Simulation summary

Crystal; Space group; Case; Functional; Remark; Result; observed
InGe; P4/mmm; -; r²SCAN; -; D(E) averaged from about 0.4 eV below to about 0.4 eV above E_F 0.455 states/eV per atom; -
LaSnO; P4/nmm; -; r²SCAN; -; B_0 66 GPa; -
YCuTe2; P2/m; -; HSE06; -; "computed largest energy gap near the Fermi level 0.874 eV; computed energy of the lowest unoccupied state relative to the highest occupied state 0.874 eV"; YCuTe2 (low-temperature trigonal, P-3m1): band gap 0.6 eV (ceramic)
In3Te2SeS; P-1; -; r²SCAN; -; mean nearest-neighbour (NN) distance of selenium for a coordination number of 5 2.865 Å; -
α-uranium trioxide; P-3m1; neutral missing U atom (v_U), 36-atom cell; HSE06; -; "computed energy of the lowest unoccupied state relative to the highest occupied state 2.296 eV; total spin magnetic moment of the cell 6 μ_B; largest single-site spin moment (m_max) 0.640 μ_B"; -
AgCuGeSe3 (010) surface; Cc; 6.0 Å film; PET-MAD-S 1.6 (machine-learned potential); -; γ_surf 0.34 J/m2; -
GaAl4InP3Sb3; Pm; -; PBEsol; -; "aggregate compressional wave velocity V_P 5.166 km/s; transverse wave speed c_T in a polycrystalline solid 2.889 km/s; Debye temperature derived from elastic moduli 326.5 K; harmonic average of the effective mass of holes over crystal directions 0.251 mₑ"; -
CaPt3PdB; P6/mmm; -; r2SCAN+SOC; -; D(E) averaged from about 0.4 eV below to about 0.4 eV above E_F 0.410 states/eV per atom; -
CsSnGaF6; P1; neutral F vacancy (site 1 of 6), 27-atom cell; r²SCAN; -; "computed largest energy gap near the Fermi level 1.742 eV; computed energy of the lowest unoccupied state relative to the highest occupied state 1.213 eV"; -
L10 PtHg (110) surface; -; 4.2 Å film; WC; -; E_vac − E_F 4.13 eV; -
sodium ozonide (010) surface; Imm2; 16.2 Å film; HSE03; -; computed bandgap energy 0.00 eV; -
Zr2TiSn2Se10; C2/m; neutral missing Se atom (v_Se) (next to 1 Ti and 2 Zr), 30-atom cell; HSE06+D3(BJ); -; "computed largest energy gap near the Fermi level 0.871 eV; computed energy of the lowest unoccupied state relative to the highest occupied state 0.000 eV"; -
Ta3C2 (0001) surface; R-3c; 9.9 Å film; PBEsol; -; E_vac − E_F 5.07 eV; -
HfSnTe4; P3m1; Bi-on-Te substitution (Bi_Te) (site 3 of 4), 1 in 16; HSE06+D3(BJ); doubtful: it includes the strain energy of another functional's geometry; substitution energy E_sub 1.83 eV; -
YbCr2Si2; I4/mmm; (100) surface, 5.6 Å film; PBEsol; doubtful; γ_surf 2.06 J/m2; -
iron trialuminide; P42/mnm; Ru-on-Fe substitution (Ru_Fe), 1 in 8; PET-OMat-S (machine-learned potential); -; substitution energy E_sub -0.49 eV; -
Zr2FePt9; P4/mmm; neutral Fe-on-Pt antisite (site 4 of 4), 24-atom cell, from the pure elements; PBEsol; not the ground state; defect formation enthalpy ΔH_f 0.64 eV; -
PbCdSn2Te4; Imma; -; LDA; doubtful: it includes the strain energy of another functional's geometry; formation energy per atom -0.29 eV atom⁻¹; -
Pb4SnS5; C2/m; neutral interstitial Cu (Cu_i), 30-atom cell, from the pure elements; HSE06; doubtful: it includes the strain energy of another functional's geometry; defect formation enthalpy ΔH_f 1.52 eV; -
Ta2Ti5WMo4; I4/mmm; -; LDA; -; D(E) averaged from about 0.4 eV below to about 0.4 eV above E_F 1.400 states/eV per atom; -
SrZnCl4 (001) surface; I41/a; 10.7 Å film; SG4; doubtful: it includes the strain energy of another functional's geometry; γ_surf 0.17 J/m2; -
HfAuAl; F-43m; neutral missing Au atom (v_Au), 48-atom cell, from the pure elements; SevenNet-l3i5 (machine-learned potential); -; defect formation enthalpy ΔH_f 2.24 eV; -
Fe2Co2Al7 (010) surface; C2/m; 7.4 Å film; MS1; -; "D(E) averaged from about 0.2 eV below to about 0.2 eV above E_F 0.337 states/eV per atom; spin polarisation of the electronic states near the Fermi level 7.14 %; largest single-site spin moment (m_max) 1.562 μ_B"; -
Mg2LaPd2; I4/mmm; (100) surface, 8.2 Å film; r²SCAN; -; D(E) averaged from about 0.2 eV below to about 0.2 eV above E_F 0.449 states/eV per atom; -